DFT results

HSE06@PBE gives TaNbO5 [Pmn21] (+1.5% (010) biaxial strain, out-of-plane dimension fixed) a calculated electronic band gap of 3.88 eV.

r²SCAN+rVV10 gives Ta2O5 [Cmmm] an average volume per atom of 13.8 Å3/atom. Measurements on Ta2O5 (Pmmm) find a volume of 12.73 Å³/atom (diffraction).

PBE predicts that AlInN2 [P4/mmm] has a calculated lowest direct bandgap of 2.113 eV. Experiment gives Al0.5In0.5N (alloy, wurtzite, P63mc) an optical gap of 2.56 eV (film, sputtered on sapphire, degenerate n-type 10^20-10^21 cm-3, Burstein-Moss shifted).

PBE gives SiSn [R-3m] an average volume per atom of 27.6 Å3/atom.

PBEsol predicts that ZrNbC2 [R-3m] has a lowest q = 0 optical phonon frequency ν_opt (minus sign if imaginary) of 174.7 cm-1.

LDA predicts that WMoS6 [Amm2] (+4.5% biaxial strain in the (001) plane) has a N(E) within ~0.2 eV of EF of 0.303 states/eV per atom.

PET-OMat-S (machine-learned potential) predicts that CdMgSSe [P3m1] has a bulk elastic modulus of 48 GPa.

PBE predicts that Ba2LaSbO6 [R-3] has an average volume per atom of 16.5 Å3/atom.

LDA gives Sn3SiS8 [R-3m] a directional harmonic mean hole mass ⟨1/mh*⟩⁻¹ of 0.676 m_0.

PBE0@PBE gives Li4NH [I41/a] a calculated electronic band gap of 3.75 eV.

PBEsol gives LaNbO4 [P2/c] a density of 6.062 g/cm^3, a ⟨dNN⟩ of 1.994 Å, a lattice parameter a of 5.277 Å, a b-axis length of 5.664 Å, a unit-cell edge length c of 5.456 Å and a conventional unit cell angle β of 96.39 degrees. In the lab, LaNbO4 (monoclinic, C2/c) shows a density of 5.906 g/cm³ (powder, X-ray density, XRD unit cell).

MACE-MPA-0 (machine-learned potential) gives Ti2HfC3 [I4/mmm] an isotropic shear modulus μ (Hill approximation) of 192.1 GPa, an E_Hill of 456.7 GPa, a C11 of 491.7 GPa, a C12 of 139.5 GPa, a C13 of 94.03 GPa and a C33 of 561.3 GPa.

EAM (force field) gives NiAg [P4/mmm] an average volume per atom of 14.5 Å3/atom.

PBEsol gives wurtzite-derived MgGeN2 a lattice parameter a of 5.499 Å, a b-axis length of 6.620 Å, a unit-cell edge length c of 5.174 Å, a density of 4.407 g/cm^3 and a ⟨dNN⟩ of 1.913 Å. When it is measured, a = 5.494, b = 6.611, c = 5.166 Å (wurtzite-derived orthorhombic, powder, on the paper's own axes) and the density is 4.41 g/cm³ (X-ray density, X-ray powder diffraction).

PBE+D3(BJ) gives W3MoS8 [Imm2] (uniaxial [100] strain of -4.5%, laterally clamped) a calculated lowest direct bandgap of 1.337 eV. As measured, Mo0.25W0.75S2 (alloy, P63/mmc) has an optical gap of 1.9 eV (1 layer, reflectance contrast at room temperature).

LDA gives Cs2TlFeF6 [Fm-3m] (remark: doubtful: the gap is so narrow that the bands may be crossed or inverted) a calculated electronic band gap of 0.09 eV.

MACE-MPA-0 (machine-learned potential) gives Sr2TaSnO6 [P4/mmm] a lowest q = 0 optical phonon frequency ν_opt (minus sign if imaginary) of -149.3 cm-1.

rev-vdW-DF2 predicts that Sn4C3Ge [P3m1] (at a pressure of 8 GPa) has a lattice parameter a of 3.609 Å, a unit-cell edge length c of 12.50 Å, a density of 6.872 g/cm^3, a ⟨dNN⟩ of 2.213 Å, a shortest C nearest-neighbour distance of 2.161 Å and a longest C–neighbour distance in the first coordination sphere of 2.191 Å.

r2SCAN predicts that body-centered cubic Nb has an average volume per atom of 18.0 Å3/atom. In the lab, it shows a volume of 18.56 Å³/atom (diffraction).

PBEsol predicts that GdPtSn2 [P4/mmm] has a calculated electronic band gap of 0.00 eV.

MACE-MPA-0 (machine-learned potential) predicts that cubic double perovskite Sr2MgMoO6 has an average volume per atom of 12.8 Å3/atom. In the lab, Sr2MgMoO6 (P-1) shows a volume of 12.29 Å³/atom (diffraction).

PBEsol gives rock-salt ThS a C44 of 9.02 GPa and a Poisson's ratio (Voigt–Reuss–Hill average) of 0.362.

PBEsol+U predicts that WTiO4 [I-4m2] (-1% biaxial strain in the (001) plane) has an average volume per atom of 10.9 Å3/atom.

PBEsol predicts that Lu2YAlO6 [I4/m] (in the Lu2ScAlO6 lattice) has an effective mass of electrons of 0.89 m_0.